Simulation summary

Compound; Symmetry; System; measured; Functional; Remark; Result
Pt2Ni6GeSi7; Pm; -; -; GGA-PBEsol; -; density of states within about 0.4 eV of the Fermi energy 0.306 states/eV per atom
RuCo3Si8; R-3m; at 4 GPa; -; LDA; -; density of states within about 0.4 eV of the Fermi energy 0.335 states/eV per atom
Pt2AuCuAl12; P3m1; at 20 GPa; -; GGA-PBEsol; -; density of states within about 0.4 eV of the Fermi energy 0.316 states/eV per atom
HfZrMo2O8; C222; -; -; GGA-PBEsol; -; "density of states within about 0.4 eV of the Fermi energy 0.352 states/eV per atom; spin polarisation near the Fermi level 72.51 %; largest atomic spin magnetic moment 0.992 μB"
WTiAl10; P312; [0001] axis strained by -3%, remaining dimensions unchanged; -; GGA-PBE; doubtful; density of states within about 0.4 eV of the Fermi energy 0.464 states/eV per atom
Nb3Te4; P6_3/m; +0.5% isotropic strain within the (0001) plane; -; GGA-PBEsol; -; density of states within about 0.4 eV of the Fermi energy 0.434 states/eV per atom
L12 NiPt3; -; -3.6% biaxial strain parallel to (110), zero out-of-plane strain; -; GGA-PBE; -; "density of states within about 0.4 eV of the Fermi energy 1.354 states/eV per atom; largest atomic spin magnetic moment 0.793 μB"
W3MoSe3Te5; Pm; +1.6% axial strain in the [010] direction; -; PBE+D3(BJ); -; "density of states within about 0.4 eV of the Fermi energy 0.294 states/eV per atom; strain energy Es 1.984 meV atom⁻¹; stress along the uniaxial loading direction (positive for tension) 1.795 GPa"
CdMnPI; Cm; +2% biaxial strain parallel to (001), zero out-of-plane strain; -; LDA; -; "density of states within about 0.4 eV of the Fermi energy 0.390 states/eV per atom; largest atomic spin magnetic moment 3.703 μB; strain energy Es 2.628 meV atom⁻¹; mean in-plane stress (negative in compression) 0.828 GPa"
Mo3TaS8; P-6m2; on the lattice of Mo3VS8; -; PBE+D3(BJ); doubtful; density of states within about 0.4 eV of the Fermi energy 0.174 states/eV per atom
NbW3S2Se6; P3m1; +3.6% biaxial strain in the (0001) plane, other dimensions held; -; r2SCAN+D3(BJ); -; "density of states within about 0.4 eV of the Fermi energy 0.217 states/eV per atom; strain energy Es 38.71 meV atom⁻¹; mean in-plane stress (negative in compression) 7.974 GPa"
ordered Ba0.5Sr0.5Au5; P6/mmm; +0.8% axial strain in the [0001] direction; -; GGA-PBEsol; -; density of states within about 0.4 eV of the Fermi energy 0.361 states/eV per atom
HfHgGa; P-6m2; fixed HfAuGa cell; -; GGA-PBE; -; density of states within about 0.4 eV of the Fermi energy 0.370 states/eV per atom
Ti2NbMoS8; P3m1; -; -; optB88-vdW; -; density of states within about 0.4 eV of the Fermi energy 0.390 states/eV per atom
Ta5VC6; P-3m1; [11-20] axis strained by +3%, remaining dimensions unchanged; -; GGA-PBE; -; "density of states within about 0.4 eV of the Fermi energy 0.386 states/eV per atom; strain energy Es 15.82 meV atom⁻¹; stress along the uniaxial loading direction (positive for tension) 15.95 GPa"
TaVN2; P-6; [1-100] axis strained by +1.5%, remaining dimensions unchanged; -; r²SCAN; doubtful; density of states within about 0.4 eV of the Fermi energy 0.282 states/eV per atom
HfWTi2O8; Pm; -0.5% isotropic strain within the (001) plane; -; LAK; doubtful; density of states within about 0.4 eV of the Fermi energy 0.394 states/eV per atom
FeTeS; P2_1/c; +2% axial strain in the [010] direction; -; GGA-PBEsol; doubtful; density of states within about 0.4 eV of the Fermi energy 0.565 states/eV per atom
Sn4Ge3Si5; Cm; +2% isotropic strain within the (010) plane; -; revPBE; -; "density of states within about 0.4 eV of the Fermi energy 0.074 states/eV per atom; strain energy Es 7.715 meV atom⁻¹; mean in-plane stress (negative in compression) 1.996 GPa"
tetragonal dimanganese antimonide; P4/nmm; -; ordered moment 2.1 μB (Cu2Sb type, for Mn, Mn1 site, antiparallel to Mn2); LDA; -; "density of states within about 0.4 eV of the Fermi energy 0.954 states/eV per atom; largest atomic spin magnetic moment 3.066 μB"
InBN2; R3; -; -; PBE+D3(BJ); doubtful; density of states within about 0.4 eV of the Fermi energy 0.070 states/eV per atom
ZrMn4Al8; I4/mmm; at 8 GPa; -; LDA; -; density of states within about 0.4 eV of the Fermi energy 0.588 states/eV per atom
Fe9PtPd2; P4/mmm; -; -; GGA-PBEsol; -; "density of states within about 0.4 eV of the Fermi energy 1.156 states/eV per atom; spin polarisation near the Fermi level -44.59 %; largest atomic spin magnetic moment 2.668 μB"
cubic V4GaS8; -; -; V4GaS8 (rhombohedral lacunar spinel, R3m): ordered moment 0.22 μB (for V, 1.5 K, powder neutron diffraction); WC; -; "density of states within about 0.4 eV of the Fermi energy 0.398 states/eV per atom; spin polarisation near the Fermi level -25.46 %; largest atomic spin magnetic moment 1.212 μB"
Nb3MoRu5Co3; Pmm2; -1% axial strain in the [001] direction; -; revTPSS; -; "density of states within about 0.4 eV of the Fermi energy 1.042 states/eV per atom; strain energy Es 0.944 meV atom⁻¹; stress along the uniaxial loading direction (positive for tension) -2.022 GPa"
Hf4AuCuAl6; C2/m; -; -; GGA-PBE; -; density of states within about 0.4 eV of the Fermi energy 0.640 states/eV per atom
Be2NiZnAl2; Pm; at 8 GPa; -; GGA-PBE; -; density of states within about 0.4 eV of the Fermi energy 0.310 states/eV per atom
B-phase vanadium dioxide; -; +1.6% biaxial strain parallel to (001), zero out-of-plane strain; -; GGA-PBE; -; "density of states within about 0.4 eV of the Fermi energy 0.429 states/eV per atom; spin polarisation near the Fermi level 95.20 %; largest atomic spin magnetic moment 0.897 μB; mean in-plane stress (negative in compression) 6.518 GPa"
TaVSi4; C222; -; -; GGA-PBE; -; density of states within about 0.4 eV of the Fermi energy 0.378 states/eV per atom
NiO (nickel(II) oxide); -; 2D form; -; GGA-PBEsol; -; "density of states within about 0.4 eV of the Fermi energy 0.933 states/eV per atom; spin polarisation near the Fermi level -50.13 %; largest atomic spin magnetic moment 0.916 μB"
RuWO5; P4/nmm; -; -; vdW-DF-C09; -; "density of states within about 0.4 eV of the Fermi energy 0.350 states/eV per atom; spin polarisation near the Fermi level -3.80 %; largest atomic spin magnetic moment 0.058 μB"
HfNb2Mo3N6; P3m1; -; -; LDA; -; density of states within about 0.4 eV of the Fermi energy 0.388 states/eV per atom